| Crystal | Space group | Case | Functional | Remark | Result | measured |
|---|---|---|---|---|---|---|
| Bi₂Ga₂SSe | Cm | superlattice period 1 + 1 | MS0 | - | electron effective mass m* 0.27 mₑ | - |
| NbNi₃ | P6₃/mmc | - | DFT (r2SCAN) | - | atomic volume 12.0 Å³/atom | NbNi3 (Pmmn): volume = 12.32 Å³/atom (diffraction) |
| CoIrNb₂Si₂ | P-4m2 | superlattice period 1 + 1 | hybrid DFT (HSE06) | - | formation energy per atom -0.73 eV per atom | - |
| V6PdPt | P-4m2 | 2 + 2 superlattice | GAM | - | electronic density of states near the Fermi level (within about 0.4 eV) 1.364 states/eV per atom | - |
| CCuNSe | P6₃mc | - | r²SCAN-L | - | atomic volume 19.8 Å³/atom | - |
| AlInN₄Sc₂ | Pm | - | hybrid DFT (HSE06) | - | median optical transition energy 7.181 eV | - |
| Cu₄GdSc | Pmna | superlattice period 2 + 2 | DFT-PBEsol | - | average distance from Sc to its 16 nearest neighbors 3.041 angstrom | - |
| NbIrSi | F-43m | - | DFT-PBEsol | - | B0 221 GPa | - |
| Fe3Co3Ni2 | P2/m | 1 + 1 superlattice | DFT-PBEsol | - | formation energy per atom 0.02 eV per atom | - |
| FeNi₂Pt | I-4m2 | - | DFT-PBEsol | - | atomic volume 11.9 Å³/atom | - |
| Br₆GeLiNaPb | R3 | - | hybrid DFT (HSE06) | - | density 3.977 g cm⁻³; mean nearest-neighbour distance 2.630 angstrom; unit-cell parameter a 7.403 angstrom; cell parameter along the c axis 20.82 angstrom; average distance from Br to its 4 nearest neighbors 2.997 angstrom | - |
| SrNiSn | C2/m | - | DFT (r2SCAN) | doubtful | density 5.830 g cm⁻³; mean nearest-neighbour distance 2.642 angstrom; unit-cell parameter a 12.30 angstrom; β (conventional cell) 101.3 deg | - |
| MoPt₂ | I4/mmm | - | optB88-vdW | - | atomic volume 15.6 Å³/atom | MoPt2 (Immm): volume = 15.06 Å³/atom (diffraction) |
| CoMnNiPd | R3m | superlattice period 1 + 1 | DFT-PBEsol | doubtful | formation energy per atom 0.13 eV per atom | - |
| C₂N₂NbVZr₂ | P2/m | superlattice period 2 + 2 | DFT (r2SCAN) | - | average distance from Nb to its 6 nearest neighbors 2.265 angstrom; average distance from V to its 6 nearest neighbors 2.218 angstrom | - |
| galena (PbS) | - | - | TASK | - | theoretical VBM–CBM gap 1.27 eV | band gap = 0.41 eV (powder, diffuse reflectance) |
| Zr2Ta2SeSTe6 | P3m1 | 1 + 1 superlattice | HSE06+D3(BJ) | - | electronic density of states near the Fermi level (within about 0.4 eV) 0.347 states/eV per atom | - |
| Nb5Ag | Cmmm | - | DFT (r2SCAN) | - | density 8.890 g cm⁻³; mean nearest-neighbour distance 2.796 angstrom; unit-cell parameter a 4.687 angstrom; b-axis lattice constant 13.53 angstrom; cell parameter along the c axis 3.372 angstrom; average distance from Ag to its 14 nearest neighbors 3.052 angstrom | - |
| NbO₈TaY₂ | I-4 | superlattice period 1 + 1 | DFT (r2SCAN) | - | median optical transition energy 8.896 eV | - |
| In₄PbSnSr₂Zn₂ | P4mm | superlattice period 2 + 2 | hybrid DFT (HSE06) | doubtful: the k-mesh, or the interpolation on it, may be too coarse | electronic density of states near the Fermi level (within about 0.4 eV) 0.231 states/eV per atom | - |
| Sc2NiRuGa2 | Pmma | 2 + 2 superlattice | hybrid DFT (HSE06) | - | atomic volume 15.8 Å³/atom | - |
| CuHf₂Pd | P2₁/m | superlattice period 4 + 4 | hybrid DFT (HSE06) | - | atomic volume 17.7 Å³/atom | - |
| AlNb | P4/mmm | - | PET-OMat-S (machine-learned potential) | - | stiffness matrix element C11 300.9 GPa; stiffness matrix element C12 42.60 GPa; stiffness matrix element C13 106.1 GPa; stiffness matrix element C33 192.1 GPa; stiffness matrix element C44 88.79 GPa | - |
| CoFe₆MnNi₂Pd₂ | Pm | superlattice period 2 + 2 | PET-OMat-S (machine-learned potential) | - | atomic volume 12.1 Å³/atom | - |
| Fe₂Li₂NbSn₂Ta | Pmn2₁ | superlattice period 2 + 2 | DFT (r2SCAN) | - | formation energy per atom -0.10 eV per atom | - |
| CsHTe | P2₁/m | - | DFT (r2SCAN) | - | hole eff. mass (directional harmonic avg.) 0.847 mₑ | - |
| Cl₂Fe | - | 2D slab, bilayer, parallel stacking, Cl over Cl | HSEsol | - | net magnetization 1.33 μB per atom | - |
| Ca2LuGeN | P4/mmm | - | DFT (r2SCAN) | - | electronic density of states near the Fermi level (within about 0.4 eV) 0.058 states/eV per atom | - |
| Au₅Cu₅Sn₂ | P2 | superlattice period 1 + 1 | DFT (r2SCAN) | - | formation energy per atom 0.00 eV per atom | - |
| CrMoB3 | Amm2 | 1 + 1 superlattice | DFT-PBEsol | - | density 7.013 g cm⁻³; mean nearest-neighbour distance 1.946 angstrom; unit-cell parameter a 2.997 angstrom; b-axis lattice constant 3.072 angstrom; cell parameter along the c axis 18.56 angstrom; average distance from Cr to its 7 nearest neighbors 2.261 angstrom | - |
| CSeTa₂Te | - | 2D slab | r²SCAN+D3(BJ) | - | unit-cell parameter a 3.368 angstrom; mean nearest-neighbour distance 2.432 angstrom; distance between the outermost atomic planes 6.040 angstrom | - |
| AsGaSiTe | - | 2D slab, 180°-twisted bilayer, Te-on-Si stacking | PBEsol+D3(BJ) | - | bilayer binding energy 0.560 J/m^2 | - |